When γ-lithium phosphate (+3% biaxial strain in the (010) plane) is calculated with r²SCAN+D3(BJ)-ATM, the volume per atom is 10.0 Å³ per atom. Measurements on unstrained Li3PO4 (Pnma) find a volume of 9.85 Å³/atom (diffraction). When AgSnGe2Te4 in P2/m (-0.75% uniaxial strain along [010]) is calculated with GGA-PBEsol, the volume per atom is 26.1 Å³ per atom. We ran r²SCAN+D3(BJ) on Au2H8Sn in No. 2 (+0.8% uniaxial strain along [100]) and found that its volume per atom is 11.2 Å³ per atom. We ran MACE-MPA-0 (machine-learned potential) on Ti2BiSb3 in Fmm2 and found that its volume per atom is 22.2 Å³ per atom.